Simulation summary

* monoclinic PtCo2NiSi8 (#12): MACE-MPA-0 (machine-learned potential) volume 13.9 Å³ per atom
* Ca2PbSnF8 (P4mm): SevenNet-l3i5+D3(BJ) (machine-learned potential) volume 15.5 Å³ per atom
* monoclinic InB4Sb5 (#8): MS2 mean density of states in a window of roughly ±0.2 eV centred on EF 0.082 states/eV per atom
* HfSi6C7 (R3m): PBE calculated lowest direct band-gap energy E_dir 1.236 eV
* TiMoN2 (P-6m2), -1% biaxial strain in the (0001) plane: TPSS mean density of states in a window of roughly ±0.2 eV centred on EF 0.518 states/eV per atom
* Al4N3Cl3, free-standing 2D crystal, fixed Ga4N3Cl3 cell: HSE06@PBE calculated lowest direct band-gap energy E_dir 4.533 eV
* MgZnSi2N4 (Pc), +3.6% shear strain between [010] and [001]: PBE strain energy 4.810 meV/atom, shear stress 3.998 GPa
* tetragonal CaCuZrO4 (#107): PBEsol unit cell dimension a 3.745 Å, unit-cell parameter c 11.43 Å, theoretical density 5.361 g/cc, average nearest-neighbor distance 2.029 Å
* PbTiO3 (R32): GW (G₀W₀@PBEsol) calculated lowest direct band-gap energy E_dir 1.404 eV
* TiNbN2 (R-3m): MACE-MPA-0 (machine-learned potential) (remark: without LO-TO splitting) highest phonon wavenumber at q = 0 (without LO–TO splitting) 518 cm^-1
* cubic trivanadium silicide, (001)-plane biaxial strain: +3%, cell clamped out of plane: PET-OMat-S (machine-learned potential) strain energy 26.02 meV/atom, half-trace of the in-plane stress tensor (compression negative) 10.09 GPa
* trigonal La2Y2Lu2O9 (#156), -1.2% [0001] uniaxial strain: MACE-MPA-0 (machine-learned potential) strain energy 0.739 meV/atom, stress along the uniaxial loading direction (positive for tension) -1.363 GPa
* TaNbP2 (Pmm2): PBEsol volume 15.5 Å³ per atom
* trigonal Zn3SSeTe (#156), under biaxial strain of -0.75% in the (0001) plane: GW (G₀W₀@PBE) calculated bandgap 0.81 eV
* monoclinic rubidium molybdate: MACE-MPA-0 (machine-learned potential) volume 21.7 Å³ per atom; vs experiment: volume = 20.24 Å³/atom (diffraction)
* ZnSnO2 (P4/nmm): HSE06 (remark: doubtful: the step to a band edge, which was taken from another method's bands, may not hold here) calculated lowest direct band-gap energy E_dir 2.213 eV
* Ba2ZrTiO6 (P4/mmm): MACE-MPA-0 (machine-learned potential) lowest optical-branch frequency at the BZ center (negative for an imaginary mode) -325.9 cm^-1
* CaCH2O3Cl (C2/m), -1% biaxial strain in the (001) plane: PBEsol longest O–neighbour distance in the first coordination sphere 1.263 Å, lattice strain perpendicular to the (001) planes 0.885 %
* tetragonal Cs2HgF4 (#139), under biaxial strain of -1.5% in the (001) plane: WC volume 21.8 Å³ per atom
* antifluorite potassium oxide (#225), -0.8% [111] uniaxial strain: LDA (remark: without LO-TO splitting) highest phonon wavenumber at q = 0 (without LO–TO splitting) 245 cm^-1
* trigonal Ru7Rh3 (#156), under biaxial strain of +2% in the (10-10) plane: PBEsol unit-cell parameter c 21.75 Å, theoretical density 12.28 g/cc, average nearest-neighbor distance 2.639 Å, d_min(Rh–first shell) 2.674 Å, longest Rh–neighbour distance in the first coordination sphere 2.767 Å, lattice strain perpendicular to the (10-10) planes -1.283 %
* Fe2O3 (R-3c), +1% uniaxial strain along [11-20]: rigid-ion Morse (force field) strain energy 0.851 meV/atom, stress along the uniaxial loading direction (positive for tension) 2.888 GPa
* trigonal ordered Na1.5Li1.5Sb (#156): PBE unit cell dimension a 5.070 Å, unit-cell parameter c 8.965 Å, theoretical density 2.774 g/cc, average nearest-neighbor distance 2.946 Å
* MnP-type palladium monosilicide, at a pressure of 1.5 GPa: PBEsol volume 14.4 Å³ per atom; vs experiment: PdSi (Pnma) at ambient pressure: volume = 14.65 Å³/atom (diffraction)
* CuPt-ordered Ga2PAs (R3m): PBEsol K0 77 GPa
* tetragonal CdTi4P4S (#139): PBEsol volume 18.5 Å³ per atom
* cubic Co3Au (#221), +1.5% [111] uniaxial strain: PBE total magnetic moment per atom 1.30 Bohr magnetons per atom
* hexagonal InMnO3 (#194): PBE volume 12.0 Å³ per atom
* tetragonal TiNbCo4Al2 (#115), under biaxial strain of -0.5% in the (001) plane: PET-OMat-S (machine-learned potential) strain energy 0.589 meV/atom, half-trace of the in-plane stress tensor (compression negative) -1.463 GPa
* Cu2ScAlO4 (P-3m1): SevenNet-l3i5+D3(BJ) (machine-learned potential) lowest optical-branch frequency at the BZ center (negative for an imaginary mode) 56.56 cm^-1
* monoclinic ordered GeS0.5Te0.5 (#8), +2.4% strain along [100], no Poisson relaxation: SevenNet-0 (machine-learned potential) (remark: doubtful: it relaxed to a cell whose proportions differ from the given one's by over 8%) strain energy 1.542 meV/atom, stress along the uniaxial loading direction (positive for tension) 0.686 GPa
* rhombohedral KLiBi2O6 (#155), -1% [1-100] uniaxial strain: PBEsol unit cell dimension a 5.705 Å, unit-cell parameter c 14.31 Å, theoretical density 6.874 g/cc, average nearest-neighbor distance 2.147 Å, d_min(Bi–first shell) 2.085 Å, longest Bi–neighbour distance in the first coordination sphere 2.150 Å